Calculated properties

Hg2 Pb1 S3 in Cc, #9, on the lattice of CdHg2S3
functional: r2SCAN
remark: doubtful: a control may not isolate what it is meant to, or may not be quite as described
computed Eg (direct): 1.851 eV

Cd5 Mg2 S1 Te6 in R3m, #160
functional: PET-OMat-S (machine-learned potential)
lowest zone-center optical phonon frequency (negative if imaginary): 16.38 cm⁻¹

Al2SeSCl2 in P-1
functional: rMS-RPBEl
remark: doubtful: it includes the strain energy of another functional's geometry
ΔH_mix relative to AlSCl (C2/m) and AlSeCl (C2/m): 0.262 meV per atom

ScGa2AlN4 in Cmmm
functional: r2SCAN
remark: without LO-TO splitting
highest-frequency Γ mode without LO–TO splitting: 707 cm⁻¹

Mo1 Ni1 Ti2 in P4/mmm, #123
functional: PET-OMAD-S (machine-learned potential)
atomic volume: 14.2 Å3/atom

Ba2 Cd1 Zn1 in P4/mmm, #123
functional: vdW-DF2
(ρλ)_c: 15.69 10⁻¹⁶ Ω m²

Hf2 Sn1 Ta1 in Cmcm, #63
functional: PBEsol
computed energy gap: 0.00 eV

Co1 La2 Ni1 Rh2 in C2/m, #12
functional: r2SCAN
speed of sound (longitudinal, polycrystalline): 4.282 km s⁻¹
transverse acoustic velocity vT in polycrystalline form: 1.869 km s⁻¹
θD from the mean sound velocity: 243.1 K

MoRu2Ni in P-6m2, at 3 GPa
functional: PBEsol
near-Fermi-level density of states (DOS, window half-width ≈ 0.2 eV): 1.294 states/eV per atom
average electron speed at the Fermi level: 3.128 10⁵ m/s
directionally averaged bare plasma frequency: 6.069 eV
intraband plasma frequency ωp (E ∥ ab): 6.326 eV
ωp ∥ c: 5.521 eV
(ρλ)_avg over directions: 5.622 10⁻¹⁶ Ω m²

Si3 Ti2 in P63/mmc, #194
functional: OFR2
computed energy gap: 0.00 eV

C1 La1 N2 O2 Y1 in P3m1, #156, at 10 GPa
functional: evGW0@PBEsol
computed energy gap: 5.50 eV

A15 Ti3Ir in Pm-3n, #223
functional: SevenNet-l3i5 (machine-learned potential)
atomic volume: 15.8 Å3/atom
experiment: volume = 15.64 Å³/atom (diffraction)

Cu3Ir in I4/mmm
functional: PBEsol
near-Fermi-level density of states (DOS, window half-width ≈ 0.2 eV): 0.815 states/eV per atom
average electron speed at the Fermi level: 2.336 10⁵ m/s
polycrystalline shear modulus in the Voigt-Reuss-Hill approximation: 62.71 GPa
modulus of elasticity (Hill average): 171.5 GPa
stiffness matrix element C11: 252.7 GPa
stiffness matrix element C12: 198.8 GPa

Li7AgO4 in P-43m
functional: r2SCAN
electron effective mass m*: 0.57 m0

A15 V3Au in Pm-3n, #223, +2.4% biaxial strain in the (001) plane
functional: PBEsol
lowest zone-center optical phonon frequency (negative if imaginary): 68.66 cm⁻¹

S1 Sr4 Te3 in Pm-3m, #221
functional: vdW-DF3-opt1
speed of sound (longitudinal, polycrystalline): 3.954 km s⁻¹
transverse acoustic velocity vT in polycrystalline form: 2.310 km s⁻¹
θD from the mean sound velocity: 235.9 K

cobalt monoboride in Pnma, #62, +1.5% shear strain between [001] and [010]
functional: r2SCAN
nearest-neighbor distance averaged over all atoms: 1.945 Å
minimum first-shell distance around B: 1.826 Å
longest B–X distance (X = first-shell neighbor): 2.129 Å

Ti2Rh3Au in P2/m
functional: PBEsol
atomic volume: 14.5 Å3/atom

platinum monosilicide in C2/m, #12
functional: PBEsol
atomic volume: 16.0 Å3/atom
experiment: PtSi (Pnma): volume = 14.95 Å³/atom (diffraction)

C1 Ge4 Sn1 in P3m1, #156
functional: PBEsol
formation enthalpy: 0.53 eV/atom

Cu1 Nb1 in P63/mmc, #194
functional: HISS
B0: 166 GPa

Cd1 Cu1 Mg1 in P4/nmm, #129
functional: HSE06
remark: doubtful: it includes the strain energy of another functional's geometry
formation enthalpy: -0.07 eV/atom

Ru2GaGe in Fm-3m
functional: PET-OMat-S (machine-learned potential)
remark: without LO-TO splitting
highest-frequency Γ mode without LO–TO splitting: 209 cm⁻¹

Mo1 Se4 Te4 W3 in Pmm2, #25
functional: HSE06
computed energy gap: 1.33 eV